YSc3In3N7 [R3m]; PET-OMat-S (machine-learned potential); ΔE$_{f}$ -0.96 eV atom⁻¹
Fe$_{5}$Co$_{2}$Pt$_{2}$Ni [P2/m]; r2SCAN (remark: doubtful: it includes the strain energy of another functional's geometry); ΔE$_{f}$ -0.17 eV atom⁻¹
Zn$_{3}$CdTeSe$_{2}$S [Cm]; PBEsol; ΔE$_{f}$ -0.57 eV atom⁻¹
Ti$_{4}$TaSiGe$_{6}$ [P2]; BLYP; ΔE$_{f}$ -0.13 eV atom⁻¹
SnSiGe2 [Imm2]; PET-MAD-S 1.6 (machine-learned potential); ΔE$_{f}$ 0.07 eV atom⁻¹
HfNbTa4Si12 [I222]; LAK (remark: doubtful: it includes the strain energy of another functional's geometry); ΔE$_{f}$ -0.37 eV atom⁻¹
ZrTiTe$_{3}$Se, freestanding sheet; r2SCAN+SOC (remark: doubtful: it includes the strain energy of another functional's geometry); ΔE$_{f}$ -1.02 eV atom⁻¹
BaSi [Cmcm]; PBE (remark: doubtful: it includes the strain energy of another functional's geometry); ΔE$_{f}$ -0.38 eV atom⁻¹; vs measured: formation enthalpy -100 kJ/mol (give or take 0.03, by Knudsen effusion)
LaFeSi [P4/nmm]; PBE (remark: doubtful: it includes the strain energy of another functional's geometry); ΔE$_{f}$ -0.51 eV atom⁻¹
ZnHg$_{2}$S$_{2}$Se [P3m1]; PET-OMat-S (machine-learned potential); ΔE$_{f}$ -0.33 eV atom⁻¹
BaSrZrTiO$_{6}$ [Pmmm]; PBEsol; ΔE$_{f}$ -3.30 eV atom⁻¹
ScYO$_{3}$ [R3c]; SevenNet-l3i5 (machine-learned potential); ΔE$_{f}$ -3.52 eV atom⁻¹